r²SCAN+rVV10 run on Ge2SeTe, sheet, -2% uniaxial strain in its plane, at right angles to a shortest lattice vector finished: lattice constant a = 4.065 Å, lattice constant b = 4.264 Å, mean distance to the nearest neighbour = 2.616 Å, height between the outermost atoms = 8.756 Å, shortest distance from Te to its first shell of neighbours = 2.760 Å, transverse strain in the plane = 0.778 %
DFT (PBEsol) run on InAlN2 (P3m1), +1% uniaxial strain along [0001] finished: lattice constant a = 3.299 Å, lattice constant c = 5.503 Å, density = 5.436 g/cm³, mean distance to the nearest neighbour = 1.958 Å, shortest distance from In to its first shell of neighbours = 2.100 Å, longest distance from In to its first shell of neighbours = 2.187 Å
DFT (PBE) run on Mo3Co2Al6 (P-1) finished: lattice constant a = 3.835 Å, lattice constant b = 4.804 Å, lattice constant c = 9.666 Å
DFT (PBE) run on CuPbZr (P6_3/mmc, hexagonal), -1.2% (0001) biaxial strain finished: lattice constant a = 4.535 Å, lattice constant c = 6.580 Å, density = 10.26 g/cm³, mean distance to the nearest neighbour = 2.776 Å, shortest distance from Cu to its first shell of neighbours = 2.618 Å, longest distance from Cu to its first shell of neighbours = 2.618 Å
r2SCAN meta-GGA run on FeGe2Mn5 (Amm2, orthorhombic) finished: lattice constant a = 4.368 Å, lattice constant b = 5.523 Å, lattice constant c = 9.259 Å, density = 7.074 g/cm³, mean distance to the nearest neighbour = 2.664 Å
DFT (PBEsol) run on LaOs3Si2 (P6/mmm) finished: lattice constant a = 5.540 Å, lattice constant c = 3.752 Å, density = 12.75 g/cm³, mean distance to the nearest neighbour = 2.587 Å, shortest distance from La to its first shell of neighbours = 3.198 Å, longest distance from La to its first shell of neighbours = 3.752 Å
r²SCAN+D3(BJ) run on MoReS2Se2 (P-6m2), -1% biaxial strain in the (0001) plane finished: lattice constant a = 3.164 Å, lattice constant c = 12.80 Å, density = 7.548 g/cm³, mean distance to the nearest neighbour = 2.461 Å, shortest distance from S to its first shell of neighbours = 2.401 Å, longest distance from S to its first shell of neighbours = 2.401 Å
DFT (PBEsol) run on YMg3Si2 (P6/mmm), at 1 GPa finished: lattice constant a = 5.677 Å, lattice constant c = 4.270 Å, density = 3.038 g/cm³, mean distance to the nearest neighbour = 2.789 Å, shortest distance from Mg to its first shell of neighbours = 2.691 Å, longest distance from Mg to its first shell of neighbours = 2.838 Å
DFT (PBEsol) run on HfN5Nb2Ta2 (I4/mmm, tetragonal) finished: lattice constant a = 3.098 Å, lattice constant c = 22.31 Å, density = 12.35 g/cm³, mean distance to the nearest neighbour = 2.183 Å
DFT (PBE) run on In11La5Ni6 (Cmmm, orthorhombic) finished: lattice constant a = 14.79 Å, lattice constant b = 14.81 Å, lattice constant c = 4.486 Å
PBE+D3(BJ) run on monoclinic NbTe2, under 1.5 GPa finished: lattice constant a = 14.22 Å, lattice constant b = 3.582 Å, lattice constant c = 9.104 Å, density = 7.908 g/cm³, mean distance to the nearest neighbour = 2.732 Å, shortest distance from Te to its first shell of neighbours = 2.668 Å; vs experiment: NbTe2 (C2/m): a = 19.39, b = 3.64, c = 9.38 Å (powder, X-ray diffraction, on the paper's own axes); NbTe2 (C2/m) at ambient pressure: density = 7.6 g/cm³
r2SCAN meta-GGA run on Al2AsGaInSb3 (Pm, monoclinic), ε_[010] = +1%, uniaxial finished: lattice constant a = 7.110 Å, lattice constant b = 4.365 Å, lattice constant c = 7.489 Å, density = 4.850 g/cm³, mean distance to the nearest neighbour = 2.603 Å, shortest distance from As to its first shell of neighbours = 2.508 Å
DFT (PBE) run on AlGaIn2S6 (P-6m2, hexagonal), under 0.5 GPa finished: lattice constant a = 3.998 Å, lattice constant c = 15.44 Å, density = 4.032 g/cm³, mean distance to the nearest neighbour = 2.457 Å, shortest distance from In to its first shell of neighbours = 2.677 Å, longest distance from In to its first shell of neighbours = 2.684 Å
DFT (PBE) run on Cu4NbP4V4 (I4/m, tetragonal) finished: lattice constant a = 9.824 Å, lattice constant c = 3.458 Å
DFT (PBEsol) run on CuGaO2 (Pna2_1, orthorhombic), -1% (100) biaxial strain finished: lattice constant a = 5.406 Å, lattice constant b = 6.381 Å, lattice constant c = 5.369 Å, density = 5.927 g/cm³, mean distance to the nearest neighbour = 1.873 Å, shortest distance from O to its first shell of neighbours = 1.851 Å; vs experiment: CuGaO2 (Pna21): a = 5.46, b = 6.61, c = 5.274 Å (293 K, synchrotron powder X-ray diffraction, on the paper's own axes); unstrained CuGaO2 (R-3m): density = 6.034 g/cm³ (X-ray)
DFT (PBE) run on NaNdO6Zr2 (Fm-3m, cubic), under 15 GPa finished: lattice constant a = 8.053 Å, density = 5.668 g/cm³, mean distance to the nearest neighbour = 2.180 Å, shortest distance from Nd to its first shell of neighbours = 2.847 Å, longest distance from Nd to its first shell of neighbours = 2.847 Å, change in volume = -7.842 %
PBE+U run on BeF6KMn (P2_1/m, monoclinic) finished: lattice constant a = 7.002 Å, lattice constant b = 5.390 Å, lattice constant c = 7.079 Å, β of the conventional cell = 117.3 °
r2SCAN meta-GGA run on MAX-phase CGaMo2 finished: lattice constant a = 3.063 Å, lattice constant c = 13.07 Å, density = 8.556 g/cm³, mean distance to the nearest neighbour = 2.275 Å, shortest distance from Ga to its first shell of neighbours = 2.749 Å, longest distance from Ga to its first shell of neighbours = 3.063 Å; vs experiment: a = 3.01, c = 13.18 Å (MAX phase), density = 8.79 g/cm³ (theoretical density from lattice parameters)
PBE+U run on CsNa7Ni2O6 (C2/m) finished: lattice constant a = 10.97 Å, lattice constant b = 4.409 Å, lattice constant c = 10.85 Å, β of the conventional cell = 90.30 °
DFT (PBEsol) run on cubic Sn3Y finished: lattice constant a = 4.649 Å, density = 7.357 g/cm³, mean distance to the nearest neighbour = 3.287 Å; vs experiment: a = 4.667 Å (experimental value quoted from Kawashima et al.)
DFT (PBEsol) run on CoIn3 (P42/mnm), +1.5% biaxial strain in the (001) plane finished: lattice constant a = 6.871 Å, lattice constant c = 6.903 Å, density = 8.222 g/cm³, mean distance to the nearest neighbour = 2.599 Å, shortest distance from Co to its first shell of neighbours = 2.595 Å, longest distance from Co to its first shell of neighbours = 2.938 Å; vs experiment: unstrained CoIn3 (P42/mnm): a = 6.828, c = 7.091 Å (single crystal, single-crystal XRD)
DFT (PBE) run on C4CrSiTi6 (P-6m2, hexagonal) finished: lattice constant a = 3.055 Å, lattice constant c = 18.07 Å, density = 4.722 g/cm³, mean distance to the nearest neighbour = 2.216 Å
DFT (PBEsol) run on MgO6Zn5 (P3m1, trigonal), +2% (0001) biaxial strain finished: lattice constant a = 3.311 Å, lattice constant c = 15.25 Å, density = 5.127 g/cm³, mean distance to the nearest neighbour = 1.988 Å, shortest distance from Mg to its first shell of neighbours = 1.980 Å, longest distance from Mg to its first shell of neighbours = 1.994 Å
DFT (PBE) run on AlCoCu (Pm, monoclinic), under 2.5 GPa finished: lattice constant a = 4.732 Å, lattice constant b = 4.877 Å, lattice constant c = 6.387 Å, density = 6.806 g/cm³, mean distance to the nearest neighbour = 2.387 Å
DFT (PBEsol) run on monoclinic Cu2S3Sn, +1.6% (100) biaxial strain finished: lattice constant a = 6.540 Å, lattice constant b = 11.60 Å, lattice constant c = 6.726 Å, density = 4.744 g/cm³, mean distance to the nearest neighbour = 2.310 Å, shortest distance from Sn to its first shell of neighbours = 2.421 Å; vs experiment: Cu2S3Sn (Cc): a = 6.653, b = 11.537, c = 6.665 Å (single crystal, single-crystal X-ray diffraction, on the paper's own axes); unstrained Cu2S3Sn (monoclinic, Cc): density = 4.708 g/cm³ (single crystal, X-ray density)
DFT (PBE) run on Li16Sb2N8O (R-3) finished: lattice constant a = 6.010 Å, lattice constant c = 25.60 Å, density = 3.002 g/cm³, mean distance to the nearest neighbour = 2.019 Å, shortest distance from Sb to its first shell of neighbours = 2.030 Å, longest distance from Sb to its first shell of neighbours = 2.032 Å
r2SCAN meta-GGA run on Cu3Ni3Sn2 (Pmm2, orthorhombic), +3% (100) biaxial strain finished: lattice constant a = 4.154 Å, lattice constant b = 5.538 Å, lattice constant c = 4.747 Å, density = 9.188 g/cm³, mean distance to the nearest neighbour = 2.580 Å, shortest distance from Ni to its first shell of neighbours = 2.560 Å
r2SCAN meta-GGA run on InO3Sc (R32, rhombohedral), +2% (0001) biaxial strain finished: lattice constant a = 5.532 Å, lattice constant c = 14.25 Å, density = 5.482 g/cm³, mean distance to the nearest neighbour = 2.124 Å, shortest distance from O to its first shell of neighbours = 2.101 Å, longest distance from O to its first shell of neighbours = 2.287 Å
DFT (PBEsol) run on HgZnS2 (P3m1), -1.2% biaxial strain in the (0001) plane finished: lattice constant a = 3.901 Å, lattice constant c = 6.637 Å, density = 6.267 g/cm³, mean distance to the nearest neighbour = 2.367 Å, shortest distance from S to its first shell of neighbours = 2.305 Å, longest distance from S to its first shell of neighbours = 2.515 Å
DFT (PBEsol) run on MnP-type FeAs (Pnma), +0.75% biaxial strain in the (100) plane finished: lattice constant a = 5.351 Å, lattice constant b = 3.243 Å, lattice constant c = 6.005 Å, density = 8.335 g/cm³, mean distance to the nearest neighbour = 2.306 Å, shortest distance from As to its first shell of neighbours = 2.306 Å; vs experiment: FeAs (MnP-type (B31) orthorhombic, Pnma): a = 5.456, c = 6.031 Å (4 K, Pnma setting, neutron powder diffraction, on the paper's own axes); unstrained FeAs (Pnma): density = 7.83 g/cm³ (298 K)
DFT (PBEsol) run on BiSb3Se2Te4 (Imm2) finished: lattice constant a = 4.233 Å, lattice constant b = 6.266 Å, lattice constant c = 22.04 Å, density = 7.058 g/cm³, mean distance to the nearest neighbour = 3.002 Å
r2SCAN meta-GGA run on Ge2Si4W3 (Cm, monoclinic) finished: lattice constant a = 12.14 Å, lattice constant b = 4.598 Å, lattice constant c = 4.581 Å, density = 10.69 g/cm³, mean distance to the nearest neighbour = 2.603 Å, β of the conventional cell = 100.6 °